First-principles data

formula; symmetry; system; functional; remark; result; measured
orthorhombic Ta2O5; Pmmn, #59; -; HSEsol; -; theoretical smallest direct gap 4.426 eV; Ta2O5 (Amm2): band gap 4.0 eV (powder, diffuse reflectance)
monoclinic In3PAs2; C2, #5; -; LDA; -; theoretical bandgap 0.00 eV; In3PAs2 (alloy, F-43m): band gap 0.7 eV (0 K, transmission edge and photoluminescence)
cubic HfSc3N4; Pm-3m, #221; point defect C_N (next to 2 Hf and 4 Sc), on 1 of 16 sublattice sites; r2SCAN; -; energy of substitution 2.36 eV; -
rhombohedral Hf3ZrC3N; R3m, #160; point defect Cl_C (site 3 of 3), on 1 of 12 sublattice sites; PBEsol; -; mean density of states in a window of roughly ±0.4 eV centred on E_F 0.234 states/eV per atom; -
monoclinic InCu3O2; P2, #3; -; SevenNet-l3i5 (machine-learned potential); doubtful: it relaxed to a cell whose proportions differ from the given one's by over 8%; average volume per atom 14.8 A^3/atom; -
orthorhombic Ti2NbVSi8; Pmm2, #25; point defect Ge_Si (site 1 of 8), 12.5% Ge substitution; revTPSS; -; mean density of states in a window of roughly ±0.4 eV centred on E_F 0.440 states/eV per atom; -
rhombohedral ScTaC2; R-3m, #166; -; PBEsol; without LO-TO splitting; highest Γ-point phonon frequency 716 cm-1; -
rhombohedral Ti2O3; R-3c, #167; -; LDA; doubtful; mean density of states in a window of roughly ±0.2 eV centred on E_F 0.400 states/eV per atom; -